Computed values

PtNiPd2Ge4 (Pm, No. 6)
functional: SevenNet-l3i5 (machine-learned potential)
volume: 16.0 Å³ per atom

GaAlIn2AsSb3 (Amm2, No. 38), +3.6% shear strain between [001] and [010]
functional: MACE-MPA-0 (machine-learned potential)
energy relative to the unstrained cell: 3.661 meV/atom
shear stress: 1.034 GPa

P2S5 (Fdd2, No. 43)
functional: DFT (LDA)
remark: doubtful
hole mass (harmonic mean over directions): 1.309 m_e

L12 FeNi3
functional: MACE-MPA-0 (machine-learned potential)
bulk modulus: 212 GPa

AlCoRuTa (P4mm, No. 99), -0.75% biaxial strain in the (001) plane
functional: DFT-PBEsol
remark: without LO-TO splitting
highest zone-center phonon frequency: 373 cm⁻¹

Ga8As7P (P3m1, No. 156), -0.8% biaxial strain in the (0001) plane
functional: HSE06@PBE
calculated smallest direct gap: 1.446 eV

Al4As3Sb (Pmm2, No. 25), -2.4% biaxial strain in the (100) plane, other dimensions held
functional: PBEsol0
calculated smallest direct gap: 2.282 eV

CsCl-type CoAl
functional: DFT-PBEsol
volume: 11.3 Å³ per atom

Ni2ErSi2 (I4/mmm, No. 139), +1.5% biaxial strain in the (100) plane
functional: DFT-PBEsol
lattice constant c: 9.666 Å
density: 7.690 g/cm³
mean distance to the nearest neighbour: 2.422 Å
shortest distance from Ni to its first shell of neighbours: 2.273 Å
longest distance from Ni to its first shell of neighbours: 2.301 Å
strain normal to the (100) plane: -1.348 %
experiment: unstrained Ni2ErSi2 (I4/mmm): a = 3.943, c = 9.543 Å (295 K, diffraction)

GaSe, two-dimensional crystal, +1% uniaxial strain along a shortest lattice vector
functional: HSE06@PBE
calculated smallest direct gap: 2.588 eV

Ge (Ia-3)
functional: DFT-PBE
density of states within about 0.2 eV of the Fermi level: 0.199 states/eV per atom
shear modulus (Hill average): 38.35 GPa
Young's modulus (Hill average): 94.30 GPa
energy relative to the diamond structure: 135.4 meV/atom
Poisson's ratio (Hill average): 0.230
Vickers hardness (empirical estimate): 5.791 GPa
experiment: Ge (Fd-3m): shear modulus = 55.3 GPa, Young's modulus = 141 GPa (orientation average), Poisson's ratio = 0.207 (isotropic average of measured elastic constants), Vickers hardness = 7.5 GPa (single crystal, 300 K)

SnAl (P6_3/mmc, No. 194), on the lattice of GaSn
functional: DFT (LDA)
density of states within about 0.2 eV of the Fermi level: 0.455 states/eV per atom
mean Fermi velocity: 10.59 10⁵ m/s